HfTiNb2N4 (space group Pmm2) by r²SCAN => enthalpy of formation -1.60 eV/atom
ClNi3PY2 (space group R3m, No. 160) by LDA (remark: doubtful: it includes the strain energy of another functional's geometry) => enthalpy of formation -0.69 eV/atom
CsI (space group Fm-3m) by PBEsol => average volume per atom 55.6 Å³ per atom; vs experiment: CsI (Pm-3m): volume 47.62 Å³/atom (diffraction)
AuBr3Na (space group C2/m, No. 12) by HSE06 => calculated band gap E_g 0.85 eV
ordered Sn0.5Ge0.5Te2 (space group Cmc21, No. 36), +0.75% equibiaxial strain in (010) by rev-vdW-DF2 => distance from tin to the furthest atom in its first coordination sphere 3.084 Å
WMo3S5Se3 (space group Pm), +4.5% shear strain between [010] and [001] by PBE+D3(BJ) => nearest-neighbor distance averaged over all atoms 2.429 Å, shortest Mo–neighbor distance in the first coordination shell 2.395 Å, distance from molybdenum to the furthest atom in its first coordination sphere 2.530 Å
half-Heusler BiCoZr, [001] axis strained uniaxially by -1.5% by PBEsol => density 10.39 g/cm³, nearest-neighbor distance averaged over all atoms 2.651 Å, shortest Co–neighbor distance in the first coordination shell 2.651 Å, distance from cobalt to the furthest atom in its first coordination sphere 2.651 Å, mean lateral strain ε_lat 0.325 %
C3Si2 (space group R3m, No. 160), 3 GPa by r²SCAN+rVV10 => DOS within ~0.2 eV of E_F 0.127 states/eV per atom
ordered Hf0.5Ti0.5C (space group Cm, No. 8) by r²SCAN => density 9.137 g/cm³, nearest-neighbor distance averaged over all atoms 2.209 Å, unit-cell parameter a 10.04 Å, lattice constant b 4.507 Å, c lattice constant 6.358 Å, conventional unit-cell parameter β 108.4 °
ordered Ir2Si0.5Ge0.5 (space group P-6m2, No. 187) by PBE (remark: doubtful: it includes the strain energy of another functional's geometry) => enthalpy of formation -0.06 eV/atom
ordered Ta0.5Nb0.5C (space group P-6m2, No. 187), 10 GPa by PBEsol => DOS within ~0.2 eV of E_F 0.425 states/eV per atom, Fermi velocity averaged over the Fermi surface 6.187 10⁵ m/s
La2MgNi2 (space group P4/mbm, No. 127), +1% equibiaxial strain in (001) by PET-OMAD-S (machine-learned potential) => E(ε) − E(0) 0.686 meV per atom, mean in-plane stress σ_∥ (positive = tensile) 0.453 GPa
ILiO6Pb2 (space group Fm-3m, No. 225), -3% equibiaxial strain in (111) by PET-MAD-S 1.6 (machine-learned potential) => average volume per atom 12.4 Å³ per atom
GeSi2 (space group P3m1, No. 156) by PBE => unit-cell parameter a 3.926 Å, c lattice constant 9.617 Å, density 3.332 g/cm³, nearest-neighbor distance averaged over all atoms 2.392 Å
RbMgBi (space group P4/nmm), on the lattice of KMgBi by r²SCAN => Debye temperature derived from elastic moduli 162.8 K
Cu3Ni2 (space group C2/m, No. 12), +2.4% equibiaxial strain in (001) by PBE => unit-cell parameter a 8.148 Å, lattice constant b 3.677 Å, c lattice constant 5.721 Å, density 8.743 g/cm³, nearest-neighbor distance averaged over all atoms 2.493 Å, shortest Cu–neighbor distance in the first coordination shell 2.490 Å
NbO8Zr3 (space group I4/mmm, No. 139), 4.5 GPa by PBE => DOS within ~0.4 eV of E_F 0.335 states/eV per atom
InO4ScZn (space group R3m, No. 160), [11-20] axis strained uniaxially by -2.4% by SevenNet-l3i5+D3(BJ) (machine-learned potential) => lowest zone-centre optic mode frequency (negative when imaginary) 75.42 cm^-1
Al5InO12W (space group P1, No. 1) by PBE => unit-cell parameter a 5.658 Å, lattice constant b 5.793 Å, c lattice constant 6.050 Å, density 5.493 g/cm³, nearest-neighbor distance averaged over all atoms 1.895 Å
ordered In0.5Ga0.5AlS3 (space group Cm, No. 8) by HSE06@PBE => calculated band gap E_g 2.31 eV
IrTe2 (space group P-3m1, No. 164), +3% equibiaxial strain in (0001) by optB88-vdW => average volume per atom 27.1 Å³ per atom; vs experiment: unstrained IrTe2 (C2): volume 23.77 Å³/atom (100 K, diffraction)
CsCo2F5 (space group Imma) by PBE+U => net magnetization 0.00 μB per atom
Ge3N4 (space group I-43d, No. 220), 15 GPa by rSCAN => average volume per atom 10.5 Å³ per atom
CaF2-type CoSi2, -1.5% equibiaxial strain in (001) by PET-OMAD-S (machine-learned potential) => lowest zone-centre optic mode frequency (negative when imaginary) 316.3 cm^-1